Calculated properties

When low-pressure Mg3BN3 is calculated with r2SCAN+rVV10, the volume is 12.3 Å³/atom. Experimentally, it has a volume of 12.46 Å³/atom (diffraction).
When AsSeCl in P21/c is calculated with r2SCAN+rVV10, the volume is 27.4 Å³/atom.
When Co1 Ga3 Ni8 in C2/m, #12 is calculated with r²SCAN, the volume is 11.2 Å³/atom.
We ran r²SCAN on Ge4 Hf8 Pd1 Te8 in R-3m, #166 and found that its volume is 24.9 Å³/atom.
When O6 Sr1 Ta2 in I4/mmm, #139 is calculated with r²SCAN, the volume is 13.7 Å³/atom. In experiments on O6 Sr1 Ta2 (Pnma), the volume is 13.12 Å³/atom (diffraction).
When O8 W3 Zn3 in R-3m, #166 is calculated with r²SCAN, the volume is 13.3 Å³/atom.
When Al4 Ge1 Se3 in P-3m1, #164 is calculated with r²SCAN, the volume is 25.4 Å³/atom.
When O7 Ta2 Ti1 in P-1, #2 is calculated with HSE, the volume is 13.3 Å³/atom.